Task: estimate the GGA-PBEsol result for hexagonal lithium arsenide (space group P6/mmm) (remark: without LO-TO splitting).
Answer: maximum zone-center phonon frequency (no LO-TO splitting) 505 cm-1

Task: estimate the SevenNet-0 (machine-learned potential) result for rhombohedral BaSnO₂F₂ (space group R3m) (remark: without LO-TO splitting).
Answer: maximum zone-center phonon frequency (no LO-TO splitting) 610 cm-1

Q: What does SevenNet-0 (machine-learned potential) give for Pb2TiSnO6 (space group Pmm2) (remark: without LO-TO splitting)?
A: The maximum zone-center phonon frequency (no LO-TO splitting) is 682 cm-1.

Task: estimate the AM05 result for fluorite-type CoSi2 (space group Fm-3m) (-1.5% biaxial strain in the (001) plane) (remark: without LO-TO splitting).
Answer: maximum zone-center phonon frequency (no LO-TO splitting) 376 cm-1

When ZnCr2O4 (Fd-3m) is measured, the highest zone-centre phonon is 684 cm⁻¹ (cubic normal spinel, powder, 300 K, Raman).
Q: What does rigid-ion Morse (force field) give for spinel zinc chromite (remark: not the ground state; without LO-TO splitting)?
A: The maximum zone-center phonon frequency (no LO-TO splitting) is 846 cm-1.

Q: What does MACE-MPA-0 (machine-learned potential) give for rhombohedral Zn₃InScO₆ (space group R3m) (remark: without LO-TO splitting)?
A: The maximum zone-center phonon frequency (no LO-TO splitting) is 609 cm-1.

Q: What does LDA give for B2 VRu (space group Pm-3m) (+2% biaxial strain in the (001) plane) (remark: without LO-TO splitting)?
A: The maximum zone-center phonon frequency (no LO-TO splitting) is 90 cm-1.

Task: estimate the GGA-PBE result for monoclinic ordered Ge₀.₅Si₂.₅N₄ (space group Pm) (remark: without LO-TO splitting).
Answer: maximum zone-center phonon frequency (no LO-TO splitting) 1017 cm-1

Task: estimate the PET-OMAD-S (machine-learned potential) result for tetragonal Ti₂PdZn (space group P4/mmm) (remark: doubtful: it relaxed to a cell whose proportions differ from the given one's by over 8%; without LO-TO splitting).
Answer: maximum zone-center phonon frequency (no LO-TO splitting) 265 cm-1

Measurements on unstrained InSb (zincblende, F-43m) find a highest zone-centre phonon of 179.6 cm⁻¹ (300 K, polarized micro-Raman).
Q: What does r²SCAN give for hexagonal indium antimonide (space group P6₃mc) (on the lattice of GaSb) (remark: without LO-TO splitting)?
A: The maximum zone-center phonon frequency (no LO-TO splitting) is 227 cm-1.

Task: estimate the GFN1-xTB (tight binding) result for TaWMo2Se8 (space group Pmm2) (remark: without LO-TO splitting).
Answer: maximum zone-center phonon frequency (no LO-TO splitting) 298 cm-1

Task: estimate the PET-OMat-S (machine-learned potential) result for tetragonal CuCdS₂ (space group P4̄m2) (remark: without LO-TO splitting).
Answer: maximum zone-center phonon frequency (no LO-TO splitting) 281 cm-1

Measurements on NiSi (Pnma) find a highest zone-centre phonon of 398 cm⁻¹ (film, Raman scattering at room temperature).
Q: What does GGA-PBEsol give for B20 nickel monosilicide (space group P2₁3) (remark: without LO-TO splitting)?
A: The maximum zone-center phonon frequency (no LO-TO splitting) is 386 cm-1.

Q: What does r²SCAN give for a sheet of H2FeO2 (+1% biaxial strain in its plane) (remark: without LO-TO splitting)?
A: The maximum zone-center phonon frequency (no LO-TO splitting) is 3853 cm-1.

Experiment gives unstrained GaS (β, P63/mmc) a highest zone-centre phonon of 360.7 cm⁻¹ (298 K, A1g mode, Raman).
Task: estimate the PBE+D3 result for beta-gallium(II) sulfide (space group P6₃/mmc) (+4.5% biaxial strain in the (0001) plane) (remark: without LO-TO splitting).
Answer: maximum zone-center phonon frequency (no LO-TO splitting) 333 cm-1

Q: What does GGA-PBEsol give for ZrN (space group P63/mmc) (+1.6% biaxial strain in the (0001) plane) (remark: without LO-TO splitting)?
A: The maximum zone-center phonon frequency (no LO-TO splitting) is 636 cm-1.

Experimentally, NbP (I41md) at ambient pressure has a highest zone-centre phonon of 391 cm⁻¹ (single crystal, Raman at room temperature).
Task: estimate the optB88-vdW result for tetragonal niobium phosphide (space group I4₁md) (at 5 GPa) (remark: without LO-TO splitting).
Answer: maximum zone-center phonon frequency (no LO-TO splitting) 395 cm-1

Q: What does CHGNet 0.3.0 (machine-learned potential) give for orthorhombic TiTa (space group Cmmm) (+1.2% uniaxial strain along [100]) (remark: without LO-TO splitting)?
A: The maximum zone-center phonon frequency (no LO-TO splitting) is 146 cm-1.

Q: What does PET-OMAD-S (machine-learned potential) give for trigonal Cd₂PI (space group P3m1) (remark: without LO-TO splitting)?
A: The maximum zone-center phonon frequency (no LO-TO splitting) is 317 cm-1.

Task: estimate the GGA-PBE result for cubic ordered Al₀.₇₅In₀.₂₅P (space group P4̄3m) (on the lattice of Al3InAs4) (remark: without LO-TO splitting).
Answer: maximum zone-center phonon frequency (no LO-TO splitting) 355 cm-1

Task: estimate the PET-OMat-S+D3(BJ) (machine-learned potential) result for hexagonal ordered W₀.₅Mo₀.₅S₂ (space group P6̄m2) (+1% biaxial strain in the (0001) plane) (remark: without LO-TO splitting).
Answer: maximum zone-center phonon frequency (no LO-TO splitting) 457 cm-1

Task: estimate the GGA-PBEsol result for orthorhombic indium monotelluride (space group Pnnm) (remark: without LO-TO splitting).
Answer: maximum zone-center phonon frequency (no LO-TO splitting) 183 cm-1

Task: estimate the MACE-MPA-0 (machine-learned potential) result for LuAl5 (space group P6/mmm) (remark: without LO-TO splitting).
Answer: maximum zone-center phonon frequency (no LO-TO splitting) 381 cm-1

As measured, IrO2 (P42/mnm) has a highest zone-centre phonon of 752 cm⁻¹ (rutile, Raman scattering).
Q: What does GGA-PBE give for rutile-type iridium oxide (remark: without LO-TO splitting)?
A: The maximum zone-center phonon frequency (no LO-TO splitting) is 711 cm-1.

When SrO (Fm-3m) at ambient pressure is measured, the highest zone-centre phonon is 224.2 cm⁻¹ (TO mode).
Q: What does rigid-ion Morse (force field) give for rock-salt strontium oxide (space group Fm3̄m) (at 20 GPa) (remark: without LO-TO splitting)?
A: The maximum zone-center phonon frequency (no LO-TO splitting) is 425 cm-1.

Task: estimate the SevenNet-0 (machine-learned potential) result for rhombohedral NbZr₃O₈ (space group R3̄m) (remark: without LO-TO splitting).
Answer: maximum zone-center phonon frequency (no LO-TO splitting) 497 cm-1

Task: estimate the MACE-MPA-0 (machine-learned potential) result for rhombohedral CdPb₆Se₂Te₅ (space group R3m) (remark: without LO-TO splitting).
Answer: maximum zone-center phonon frequency (no LO-TO splitting) 135 cm-1

Task: estimate the rev-vdW-DF2 result for ScB2N3 (space group R-3c) (on the lattice of AlB2N3) (remark: without LO-TO splitting).
Answer: maximum zone-center phonon frequency (no LO-TO splitting) 1440 cm-1

Q: What does PET-OMat-S+D3(BJ) (machine-learned potential) give for Sc3In2N5 (space group C2/m) (remark: without LO-TO splitting)?
A: The maximum zone-center phonon frequency (no LO-TO splitting) is 578 cm-1.

Task: estimate the r²SCAN result for hexagonal Zr₂N₂S (space group P6₃/mmc) (+3% uniaxial strain along [1-100]) (remark: without LO-TO splitting).
Answer: maximum zone-center phonon frequency (no LO-TO splitting) 654 cm-1

Q: What does GGA-PBE give for tetragonal ordered Ba₀.₅Ca₀.₅F₂ (space group P4/mmm) (on the lattice of BaSrF4) (remark: without LO-TO splitting)?
A: The maximum zone-center phonon frequency (no LO-TO splitting) is 320 cm-1.

Task: estimate the PET-OMat-S (machine-learned potential) result for monoclinic Rb₂Cu₂Cl₃Br₃ (space group Cm) (remark: without LO-TO splitting).
Answer: maximum zone-center phonon frequency (no LO-TO splitting) 274 cm-1